{"compound": "AlMg4Ca5", "space_group": "P4/mmm, #123", "method": "TM", "calculated E_gap [eV]": 0.00}
{"compound": "Mg8Bi", "space_group": "I4/mmm", "method": "r²SCAN+D3(BJ)", "calculated E_gap [eV]": 0.00}
{"compound": "ZnHgS2", "space_group": "R3m, #160", "system": "(11-20) surface plane, 5.9 Å slab", "method": "r2SCAN", "calculated E_gap [eV]": 1.90}
{"compound": "CoMgLi2F6", "space_group": "R3, #146", "method": "r2SCAN", "calculated E_gap [eV]": 1.98}
{"compound": "Tl2Pd", "space_group": "I4/mcm, #140", "method": "HSEsol+SOC", "calculated E_gap [eV]": 0.00, "measured": "band gap 0 eV (C16, a metal, no gap)"}
{"compound": "Au3CsSe2", "space_group": "C2/m, #12", "method": "PBEsol", "calculated E_gap [eV]": 1.46}
{"compound": "MgScGa", "space_group": "Pnma", "system": "(010) surface, 8.7 Å film", "method": "r2SCAN", "calculated E_gap [eV]": 0.00}
{"compound": "PbS2", "space_group": "Pnnm, #58", "system": "(0 0 1) surface plane, 10.9 Å slab", "method": "PBEsol", "calculated E_gap [eV]": 0.29}
{"compound": "GaPdRuHf", "space_group": "I-4m2, #119", "system": "(1 0 0) surface plane, 10.5 Å slab", "method": "HSEsol", "calculated E_gap [eV]": 0.00}
{"compound": "AlBP2", "space_group": "Pmn21, #31", "system": "(1 0 0) surface plane, 5.2 Å slab", "method": "r2SCAN", "calculated E_gap [eV]": 0.88}
{"compound": "BiLi9Sb2", "space_group": "Immm, #71", "method": "r2SCAN", "calculated E_gap [eV]": 0.96}
{"compound": "Hf3Pd2NiGaAl2", "space_group": "Amm2", "method": "LDA", "calculated E_gap [eV]": 0.00}
{"compound": "GaTeSiAs", "space_group": "P3m1, #156", "system": "sheet, 2L", "method": "HSE06+D3", "remark": "doubtful", "calculated E_gap [eV]": 1.50}
{"compound": "Ga4Ca", "space_group": "Fmmm, #69", "method": "HISS", "calculated E_gap [eV]": 0.00}
{"compound": "Zn3Rh4Mg", "space_group": "R-3m, #166", "system": "(11-20) surface plane, 6.4 Å slab", "method": "PBEsol", "calculated E_gap [eV]": 0.00}
{"compound": "ZnCoMn2", "space_group": "P4mm, #99", "system": "(1 1 0) surface plane, 8.0 Å slab", "method": "HSE06", "calculated E_gap [eV]": 0.00}
{"compound": "Hg3Cd2Te5", "space_group": "Imm2, #44", "method": "HSE06", "calculated E_gap [eV]": 0.51}
{"compound": "CoAgCs2I5Cl", "space_group": "Cm, #8", "method": "M08-SO", "calculated E_gap [eV]": 3.90}
{"compound": "Ir4MgZnAl2", "space_group": "I4/mmm", "method": "HSE06", "calculated E_gap [eV]": 0.00}
{"compound": "phenacite-type WLi2O4", "method": "GW (G₀W₀@r²SCAN)", "remark": "doubtful: the k-mesh, or the interpolation on it, may be too coarse", "calculated E_gap [eV]": 8.34, "measured": "optical gap 4.1 eV (direct allowed Tauc fit, UV-Vis Kubelka-Munk Tauc plot)"}
{"compound": "Zr3S5Te", "space_group": "P31m, #157", "system": "sheet, 3L", "method": "HSE06+D3", "calculated E_gap [eV]": 1.43}
{"compound": "Zn2Cd3SeTe4", "space_group": "R3m, #160", "system": "(11-20) surface plane, 8.8 Å slab", "method": "HSE06", "calculated E_gap [eV]": 2.26}
{"compound": "Zr2Hf3CN4", "space_group": "I4/mmm, #139", "system": "(1 1 0) surface plane, 4.5 Å slab", "method": "HSE12s", "calculated E_gap [eV]": 0.00}
{"compound": "AuCoO2", "space_group": "R-3m", "system": "(11-20) surface, 10.0 Å film", "method": "HSE06", "calculated E_gap [eV]": 0.66}
{"compound": "LaCaBa", "space_group": "P4/nmm, #129", "system": "(1 0 0) surface plane, 9.8 Å slab", "method": "HSE06", "calculated E_gap [eV]": 0.00}
{"compound": "BaSrCuGe", "space_group": "R3m", "system": "(11-20) surface, 10.8 Å film", "method": "HSE06", "calculated E_gap [eV]": 0.00}
{"compound": "tetragonal YNbO4", "space_group": "I41/a", "system": "(001) surface, 8.2 Å film", "method": "PBEsol", "calculated E_gap [eV]": 3.72, "measured": "bulk YNbO4 (monoclinic fergusonite, C2/c): band gap 4.55 eV (powder, UV-vis diffuse reflectance)"}
{"compound": "SrCo2Ga2", "space_group": "I4/mmm", "system": "(100) surface, 6.2 Å film", "method": "HISS", "calculated E_gap [eV]": 0.00}
{"compound": "ZnPSeS2", "space_group": "C2/m", "method": "GW (G₀W₀@r²SCAN)", "calculated E_gap [eV]": 3.12}
{"compound": "AlZr6N", "space_group": "R-3, #148", "method": "vdW-DF-C09", "calculated E_gap [eV]": 0.00}
{"compound": "ZnAgMg2Ba", "space_group": "I4mm, #107", "method": "MS0", "calculated E_gap [eV]": 0.00}
{"compound": "InTi2S", "space_group": "R3m, #160", "system": "(11-20) surface plane, 10.0 Å slab", "method": "PBEsol", "calculated E_gap [eV]": 0.00}